Computed values

Formula	Symmetry	Case	Theory	Remark	Result	experiment
monoclinic Ag₂Au	C2/m, #12	-	PBEsol	-	volume 16.7 Å^3/atom	-
orthorhombic InNaCs₂Br₃Cl₃	Fmm2, #42	-	MACE-MPA-0 (machine-learned potential)	-	ΔE_f -1.67 eV per atom	-
hexagonal MoZnN₂	P6₃/mmc, #194	-	r2SCAN	-	volume 9.8 Å^3/atom	-
cubic WHf₃C₄	Pm-3m, #221	-	r2SCAN	-	density 13.51 g/cm3; avg. NN distance r_NN 2.276 Å; a 4.552 Å; average nearest-neighbor distance at the 6-coordinate W site 2.276 Å	-
Y2AgSi	Amm2	-	MACE-MPA-0 (machine-learned potential)	-	lowest q = 0 optical phonon frequency ν_opt (minus sign if imaginary) 97.10 cm-1	-
orthorhombic GaZnLa	Ima2, #46	keeping the LaZnAl lattice	HISS	-	calculated band gap E_g 0.00 eV	-
Hg2MnZnS2Se2	P1	-	LDA	doubtful: it includes the strain energy of another functional's geometry	ΔE_f -0.40 eV per atom	-
tetragonal W₃Ta	P4/mmm, #123	-	r2SCAN	-	phonon contribution to the basal-plane electrical resistivity at 300 K 4.087 μΩ-cm; e-ph resistivity at 300 K (I ∥ c) 4.107 μΩ-cm; total EPC strength λ 0.176; electron mean free path at 300 K 26.53 nm	-
ZrAuAl	F-43m	-	PBE0	-	calculated band gap E_g 1.84 eV	-
tetragonal IrW	P4/nmm, #129	-	PET-OMAD-S (machine-learned potential)	-	volume 14.9 Å^3/atom	IrW (Pmma): volume 14.78 Å³/atom (diffraction)
monoclinic PbBaS₂	Pm, #6	-	GLLB-SC	-	CBM effective mass 0.35 m₀	-
α-AuTi	-	-	BLYP	-	near-Fermi-level density of states (DOS, window half-width ≈ 0.2 eV) 0.570 states/eV per atom; ⟨v_F⟩ 4.116 10⁵ m/s	-
CaSn2Se3	Immm	-	PBEsol	-	ΔE_f -0.96 eV per atom	-
YPd2Al3	P6/mmm	+3% biaxial strain in the (10-10) plane	v2-sregTM	-	near-Fermi-level density of states (DOS, window half-width ≈ 0.2 eV) 0.417 states/eV per atom	-
tetragonal RuCoCaGe₂	I-4m2, #119	-	HSE06	without LO-TO splitting	top zone-centre optical mode 320 cm-1	-
AlIn3P4	P-43m	-3% uniaxial strain along [111]	r2SCAN	-	volume 23.9 Å^3/atom	-